First-principles data

| Compound | Space group | System | Functional | Calculated band gap [eV] | expt. |
|---|---|---|---|---|---|
| beta-MgCl2 | - | - | HSE06@PBE | 6.9 | MgCl2 (R-3m): band gap = 9.2 eV |
| SiGe | P6_3/mmc, #194 | - | LAK | 1.0 | Si0.5Ge0.5 (alloy, amorphous): optical gap = 1.45 eV (film, hydrogenated a-Si,Ge:H, about 50 at.% Ge, glow discharge, Tauc plot) |
| Zr2GeO6 | P-3m1, #164 | - | DFT-PBEsol | 1.9 | - |
| intermetallic LiPb | P-6m2, #187 | - | LDA+SOC | 0.0 | - |
| TiSiC2 | P3m1 | +2% biaxial strain in the (0001) plane, other dimensions held | DFT-PBE | 1.1 | - |
| cubic BaF2 | - | [111] axis strained by +1.6%, remaining dimensions unchanged | PBEsol0 | 9.2 | unstrained BaF2 (cubic fluorite, Fm-3m): band gap = 11.0 eV |
| Li2GeS3 | Cc, #9 | - | DFT-HSE06 | 3.7 | - |
| lead indium oxide Pb2In2O5 | Ima2, #46 | - | DFT-PBEsol | 1.1 | - |
| intermetallic HfFeCo3Ni3 | P4mm, #99 | - | DFT (LDA) | 0.0 | - |
| 4H-ZnS | - | - | revPBE+D3(BJ) | 2.4 | band gap = 3.85 eV (4H) |
| HfSi5N8 | Pm, #6 | - | PBE0@PBE | 5.0 | - |
| tin lead silicide Sn2Pb5Si | P3m1, #156 | - | DFT-PBEsol | 0.0 | - |
| intermetallic MoRu | P-3m1, #164 | - | vdW-DF-cx | 0.0 | Mo0.5Ru0.5 (alloy): band gap = 0 eV (a metal, no gap) |
| moissanite-6H (SiC) | - | (0001)-plane biaxial strain: -2% | DFT (LDA) | 1.8 | unstrained SiC (6H, P63mc): band gap = 3.0 eV (UV-Vis-NIR transmission) |
| intermetallic Ni3Fe | P2/m, #10 | - | DFT-r2SCAN | 0.0 | - |
| antifluorite K2Te | - | - | r2SCAN+D4 | 2.6 | - |
| tetragonal BaTiO3 | P4mm, #99 | at 8 GPa | DFT-PBE | 1.9 | BaTiO3 (tetragonal, P4mm) at ambient pressure: band gap = 3.3 eV |
| C | R-3, #148 | - | mBJ | 4.1 | C (diamond, Fd-3m): band gap = 5.5 eV |
| zinc iodide ZnI2 | R-3m, #166 | - | rev-vdW-DF2 | 1.5 | ZnI2 (I41/acd): band gap = 4.75 eV |
| TiNi | P4/nmm | +1% biaxial strain in the (001) plane | DFT-PBEsol | 0.0 | unstrained TiNi (phase not stated): band gap = 0 eV (metallic, no gap) |
| HfZr3O8 | P1 | -4.5% biaxial strain in the (001) plane | DFT-r2SCAN | 4.5 | - |
| zirconium platinum silicide ZrPtSi | Pnma, #62 | +1.8% shear, axes [001] and [010] | DFT-HSE06 | 0.0 | - |
| intermetallic AuAg2Sn | P-6m2, #187 | - | DFT-PBE | 0.0 | - |
| Al2PSb | P-4m2, #115 | - | DFT-PBEsol | 0.5 | - |
| Ga2TeS | P4/mmm, #123 | at 1 GPa | WC | 0.0 | - |
| protoenstatite (MgSiO3) | - | (001)-plane biaxial strain: +2.4% | DFT-PBE | 4.7 | unstrained MgSiO3 (enstatite, Pbca): band gap = 8.8 eV (300 K, normal-incidence specular reflectance) |
| bcc Zr | - | - | revTPSS | 0.0 | band gap = 0 eV (β (bcc), metallic, no gap) |
| silver tantalum niobium oxide Ag2TaNbO6 | R3, #146 | (11-20)-plane biaxial strain: +2.4% | HSE06@PBE | 3.7 | - |
| LaYO3 | P3m1 | - | GW (G₀W₀@PBE) | 5.9 | - |
| ZnIn6SiN8 | P3m1, #156 | - | mBJ | 0.7 | - |
| hafnium silicide HfSi | Cmmm, #65 | input structure: Amm2 (No. 38) | MS2 | 0.0 | - |
| indium bromide InBr | Cmcm, #63 | with the lattice vectors of InI | HSE06@PBE | 2.2 | unstrained InBr (Cmcm): band gap = 2.13 eV (single crystal, 2 K, wavelength-modulated absorption) |